Ga2Al4P5As (Cm), +3% biaxial strain in the (001) plane, other dimensions held by LDA → harmonic mean of the directional hole effective masses 0.264 m0
triclinic Ba10N4SeS3 (#1) by PBEsol → bulk modulus B0 33 GPa
monoclinic Pt2Pd2Ni5 (#12) by LDA → DOS near EF (about ±0.2 eV) 1.694 states/eV per atom, spin polarization around the Fermi energy -61.33 %, maximum atom-resolved spin moment 0.731 μB
trigonal CsGeSbI6 (#149) by TASK (remark: doubtful) → harmonic mean of the directional hole effective masses 8.976 m0
Au5Al (P4/mmm), -0.8% biaxial strain in the (001) plane by r2SCAN (remark: doubtful) → strain energy Es 0.762 meV atom⁻¹
orthorhombic Ge3Si (#44) by LDA (remark: doubtful: the gap is so narrow that the bands may be crossed or inverted) → calculated band-gap energy 0.06 eV
orthorhombic Nb2CoIr (#31), -1.5% biaxial strain in the (010) plane by r2SCAN → calculated band-gap energy 0.00 eV
KTaO3 (Pm-3m), +0.5% biaxial strain in the (110) plane by HSEsol → calculated band-gap energy 3.37 eV; vs expt.: KTaO3 (Pm-3m): band gap 3.5 eV (n-type)
rhombohedral Ca2NiPdO6 (#148), R-3 order with 100% unlike pairs by PET-MAD-S 1.6 (machine-learned potential) → average volume per atom 11.9 A^3/atom
orthorhombic Co3Pt2PdNi2 (#47) by r2SCAN → magnetic moment per atom 1.10 μB per atom
tetragonal Zr4Ti4CdAg3 (#107) by SevenNet-l3i5 (machine-learned potential) → lowest zone-centre optic mode frequency (negative when imaginary) 39.63 cm-1
AuNi2InSn4 (P-3m1) by r2SCAN → average volume per atom 20.7 A^3/atom
tetragonal In5SiS4 (#87) by HISS (remark: doubtful: this method may have relaxed the cell to another structure than the given one) → average volume per atom 22.6 A^3/atom
tetragonal CoPd3Ni4 (#139) by PBEsol → unit cell dimension a 3.684 Å, lattice parameter c 14.25 Å, mass per unit volume 10.53 g/cm3, mean nearest-neighbour (NN) spacing 2.538 Å
trigonal TaW2SnS8 (#156), +3% uniaxial strain along [11-20] by rev-vdW-DF2 → DOS near EF (about ±0.4 eV) 0.229 states/eV per atom, strain energy Es 8.671 meV atom⁻¹, σ_uniaxial (tensile > 0) 4.808 GPa
cubic perovskite cesium lead chloride by PBEsol → average volume per atom 35.6 A^3/atom; vs expt.: volume 35.22 Å³/atom (diffraction)
tetragonal AlHf2NbO8 (#119), -2.4% biaxial strain in the (001) plane by HSE06+BSE → 589 nm reflectivity 13.89 %, 589 nm refractive index 2.188
cassiterite (tin dioxide), -0.75% biaxial strain in the (100) plane by r2SCAN → conduction-band effective mass 0.22 m0; vs expt.: unstrained SnO2 (P42/mnm): electron mass 0.3 m_e (density-of-states)
orthorhombic C10H6As4O4 (#69) by r2SCAN → DOS near EF (about ±0.4 eV) 0.054 states/eV per atom
HfZr3S6Se2 (P3m1) by optB88-vdW (remark: doubtful: it includes the strain energy of another functional's geometry) → ΔHf -1.77 eV/atom
orthorhombic Ti2Cu3 (#63), +4.5% shear strain between [001] and [100] by mBEEF → magnetic moment per atom 0.31 μB per atom
rhombohedral CaAu4Sb2 (#166) by r2SCAN → mass per unit volume 11.18 g/cm3, mean nearest-neighbour (NN) spacing 2.794 Å, unit cell dimension a 4.692 Å, lattice parameter c 25.04 Å, average Ca-site bond length (14 nearest neighbors) 3.378 Å
monoclinic C18H8S4 (#14) by DSH → calculated direct band gap 3.542 eV
orthorhombic MoWRu2Co4 (#38) by PBEsol → mass per unit volume 12.30 g/cm3, mean nearest-neighbour (NN) spacing 2.526 Å, unit cell dimension a 4.124 Å, lattice constant b 5.224 Å, lattice parameter c 8.994 Å, average Ru-site bond length (12 nearest neighbors) 2.582 Å